With DFT-PBEsol, we obtain for K4PI in R-3m (remark: doubtful: differences from other cells or methods may come from unequal k-meshes, smearings or other settings) a G_VRH of 5.67 GPa, a VRH-averaged elastic modulus E of 14.38 GPa, an elastic modulus C11 of 20.57 GPa, an elastic modulus C12 of 8.24 GPa, an elastic modulus C13 of 6.10 GPa and an elastic modulus C33 of 13.66 GPa.
With GFN1-xTB (tight binding), we obtain for Al2PAs in #5 a G_VRH of 33.18 GPa, a VRH-averaged elastic modulus E of 85.81 GPa, a Poisson's ratio (Voigt–Reuss–Hill average) of 0.293, an empirically predicted hardness HV of 5.010 GPa, a polycrystalline longitudinal sound velocity of 6.056 km/s and a S-wave velocity of the polycrystalline material of 3.276 km/s.
As measured, SnO2 (P42/mnm) has a shear modulus of 101.8 GPa (rutile), a Young's modulus of 263 GPa (298 K), a C11 of 261.7 GPa (cassiterite (rutile structure), 298 K), a C12 of 177.2 GPa (single crystal), a C13 of 155.5 GPa (cassiterite (rutile structure), 298 K) and a C33 of 449 GPa (single crystal, ultrasonic pulse superposition). With DFT-PBEsol, we obtain for rutile tin dioxide in #136 a G_VRH of 87.76 GPa, a VRH-averaged elastic modulus E of 228.2 GPa, an elastic modulus C11 of 228.6 GPa, an elastic modulus C12 of 161.2 GPa, an elastic modulus C13 of 142.7 GPa and an elastic modulus C33 of 402.5 GPa.
Calculations on SiSn in #187 with DFT-PBE (remark: doubtful) yield a G_VRH of 36.02 GPa, a VRH-averaged elastic modulus E of 88.74 GPa, an elastic modulus C11 of 110.8 GPa, an elastic modulus C12 of 32.39 GPa, an elastic modulus C13 of 20.48 GPa and an elastic modulus C33 of 128.4 GPa.
As measured, Zr3N4 (Pnma) has a Young's modulus of 171.5 GPa (film, mean of five paired hardness and modulus readings). Calculations on zirconium(IV) nitride in #220 with DFT-PBEsol yield a G_VRH of 16.30 GPa, a VRH-averaged elastic modulus E of 46.66 GPa, an elastic modulus C11 of 117.4 GPa, an elastic modulus C12 of 110.7 GPa and an elastic modulus C44 of 39.66 GPa.
With GFN1-xTB (tight binding), we obtain for SnSi4 in C2/m a G_VRH of 37.40 GPa, a VRH-averaged elastic modulus E of 97.14 GPa, a Poisson's ratio (Voigt–Reuss–Hill average) of 0.298, an empirically predicted hardness HV of 5.648 GPa, a polycrystalline longitudinal sound velocity of 6.335 km/s and a S-wave velocity of the polycrystalline material of 3.395 km/s.
Calculations on PdAl2Si2 in #164 with PET-OMat-S (machine-learned potential) yield a G_VRH of 29.82 GPa, a VRH-averaged elastic modulus E of 80.42 GPa, an elastic modulus C11 of 121.1 GPa, an elastic modulus C12 of 67.79 GPa, an elastic modulus C13 of 76.43 GPa and an elastic modulus C33 of 112.8 GPa.
As measured, Rh (Fm-3m) has a shear modulus of 147 GPa (fcc, 298 K, annealed), a Young's modulus of 378.93 GPa (polycrystal, 298 K), a C11 of 412.6 GPa (single crystal, 300 K), a C12 of 194 GPa (fcc, 300 K), a C44 of 184.1 GPa (single crystal, 300 K) and a Poisson's ratio of 0.27. Calculations on face-centered cubic rhodium with MACE-MPA-0 (machine-learned potential) yield a G_VRH of 149.2 GPa, a VRH-averaged elastic modulus E of 383.6 GPa, an elastic modulus C11 of 441.1 GPa, an elastic modulus C12 of 225.9 GPa, an elastic modulus C44 of 185.8 GPa and a Poisson's ratio (Voigt–Reuss–Hill average) of 0.285.
Calculations on scandium arsenate in #82 with SevenNet-l3i5 (machine-learned potential) yield a G_VRH of 11.83 GPa, a VRH-averaged elastic modulus E of 29.64 GPa, an elastic modulus C11 of 40.70 GPa, an elastic modulus C12 of 1.50 GPa, an elastic modulus C13 of 15.42 GPa and an elastic modulus C33 of 34.83 GPa.
With PET-OMat-S (machine-learned potential), we obtain for PbCdSeTe in R3m a G_VRH of 15.31 GPa, a VRH-averaged elastic modulus E of 41.28 GPa, an elastic modulus C11 of 67.45 GPa, an elastic modulus C12 of 36.30 GPa, an elastic modulus C13 of 34.91 GPa and an elastic modulus C33 of 61.87 GPa.
Calculations on NaAgSn in #194 with SevenNet-0 (machine-learned potential) yield a G_VRH of 15.92 GPa, a VRH-averaged elastic modulus E of 43.27 GPa, an elastic modulus C11 of 87.89 GPa, an elastic modulus C12 of 44.70 GPa, an elastic modulus C13 of 31.86 GPa and an elastic modulus C33 of 71.84 GPa.
Calculations on scandium nitride in #194 (P63/mmc symmetry prior to optimization) with MACE-MPA-0 (machine-learned potential) yield a G_VRH of 85.20 GPa, a VRH-averaged elastic modulus E of 220.9 GPa, an E − E_rocksalt of 278.9 meV/atom, a Poisson's ratio (Voigt–Reuss–Hill average) of 0.296, a polycrystalline longitudinal sound velocity of 8.288 km/s and a S-wave velocity of the polycrystalline material of 4.457 km/s.